PBE predicts that SnZn5 (space group #155) has a V/N of 19 Å^3/atom.

Tersoff (force field) gives GeSi (space group #51) (biaxial ε∥ = -2%, (010) plane) (remark: without LO-TO splitting) a highest-frequency Γ mode without LO–TO splitting of 542 cm-1. In the lab, Si0.5Ge0.5 (diamond-type random alloy, Fd-3m) shows a highest zone-centre phonon of 490 cm⁻¹ (film, 300 K, Raman scattering).

WC gives wurtzite CuI (under uniaxial strain of +1.6% in the [0001] direction) an E_strain of 1.340 meV atom⁻¹ and a uniaxial stress (+ tensile, − compressive) of 1.029 GPa.

PBE gives MoO6W (space group #25) (biaxial ε∥ = +0.5%, (010) plane) an E_strain of 0.534 meV atom⁻¹ and a mean in-plane stress (negative in compression) of 1.494 GPa.

SevenNet-0 (machine-learned potential) predicts that HfZrSnO6 (space group P3m1) (remark: without LO-TO splitting) has a highest-frequency Γ mode without LO–TO splitting of 563 cm-1.

LAK gives YScAl2O6 (space group P21/c) an average electron effective mass of 0.62 m0.

GW (G0W0@LDA) gives HfO4Ti (space group #115) a calculated VBM–CBM gap of 4.0 eV. As measured, HfO4Ti (orthorhombic, Pbcn) has an optical gap of 3.42 eV (film, annealed, indirect allowed transition, XPS Hf:Ti 0.38:0.62, optical absorption).

r2SCAN+rVV10 predicts that Cl3Li2N3NaSc3 (space group #8) (biaxial ε∥ = -1.2%, (010) plane) has an E_strain of 2.003 meV atom⁻¹ and a mean in-plane stress (negative in compression) of -1.855 GPa.

revTPSS gives In4Li5 (space group #164) a density of states within about 0.2 eV of the Fermi energy of 0.166 states/eV per atom.

HSE06 gives cubic perovskite BaO3Zr (at 5 GPa) a calculated VBM–CBM gap of 4.8 eV. In the lab, BaO3Zr (Pm-3m) at ambient pressure shows a band gap of 5.1 eV (powder, UV-vis diffuse reflectance).

rVV10 gives Ge2Sc2Te5 (space group #164) (under uniaxial strain of +2% in the [1-100] direction) a V/N of 30 Å^3/atom.

LDA predicts that YSc2Ga2N5 (space group Imm2) (+0.8% uniaxial strain along [001]) has a calculated Eg (direct) of 0.878 eV.

PBEsol gives Ni2SrTiZn (space group #38) (+2% (001) biaxial strain, out-of-plane dimension fixed) a density of states within about 0.2 eV of the Fermi energy of 0.896 states/eV per atom, an E_strain of 4.202 meV atom⁻¹ and a mean in-plane stress (negative in compression) of 2.052 GPa.

HSE06+D3(BJ) gives a freestanding sheet of Br2CuLi (uniaxially strained in-plane by +1%, normal to a shortest lattice vector, remaining dimensions unchanged) a calculated Eg (direct) of 4.044 eV.

PET-OMat-S (machine-learned potential) gives LaLuS3 (space group #156) a formation energy from the elements of -2.0 eV per atom.

MACE-MPA-0 (machine-learned potential) gives YAlO3 (space group I4/mcm) (remark: without LO-TO splitting) a highest-frequency Γ mode without LO–TO splitting of 772 cm-1.

PET-MAD-S 1.6+D3(BJ) (machine-learned potential) gives Br2Cs4I3Rb (space group #123) a lowest zone-centre optic mode frequency (negative when imaginary) of 19.85 cm-1.

PBE+D3(BJ) gives ClInLiN (space group #160) a lowest zone-centre optic mode frequency (negative when imaginary) of 42.79 cm-1.

MACE-MPA-0 (machine-learned potential) gives Li2CdTa2O7 (space group I4/mmm) a formation energy from the elements of -2.5 eV per atom.

PBEsol gives a freestanding sheet of MoS2Se2W a calculated VBM–CBM gap of 1.6 eV.

LDA gives C7GeSi8 (space group #156) (remark: doubtful: it includes the strain energy of another functional's geometry) a formation energy from the elements of -0.1 eV per atom.

PET-OMat-S+D3(BJ) (machine-learned potential) predicts that Bi3SeTe2 (space group #156) has an isotropic shear modulus μ (Hill approximation) of 16.09 GPa, a Young's modulus (Voigt–Reuss–Hill average) of 42.36 GPa, a C11 of 65.04 GPa, a C12 of 27.31 GPa, a C13 of 29.63 GPa and a C33 of 46.31 GPa.

LDA gives ZrIr4Zn (space group F-43m) a density of 16.29 g/cc, an average nearest-neighbor distance ⟨dNN⟩ of 2.694 Å, a length of lattice vector a of 7.226 Å and a mean Zn-site bond distance (CN = 16) of 3.028 Å.

GLLB-SC predicts that a freestanding sheet of HfS4Zr (uniaxially strained in-plane by +3%, normal to a shortest lattice vector, remaining dimensions unchanged) (remark: doubtful) has an average electron effective mass of 0.53 m0.